Calculated properties

SevenNet-0 (machine-learned potential) run on antiperovskite Cr3GaN (Pm-3m, cubic), -1.2% isotropic strain within the (001) plane (remark: without LO-TO splitting) finished: highest Γ-point phonon frequency = 646 cm-1
DFT-PBEsol run on cubic BaO3Ti (remark: without LO-TO splitting) finished: highest Γ-point phonon frequency = 467 cm-1 [experiment: BaO3Ti (P4mm): highest zone-centre phonon 519 cm⁻¹ (polycrystal, Raman)]
WC run on N2ScY (P4/mmm, tetragonal) (remark: without LO-TO splitting) finished: highest Γ-point phonon frequency = 527 cm-1
PET-OMat-S (machine-learned potential) run on AlAs2Ga2N (Cm, monoclinic) (remark: without LO-TO splitting) finished: highest Γ-point phonon frequency = 646 cm-1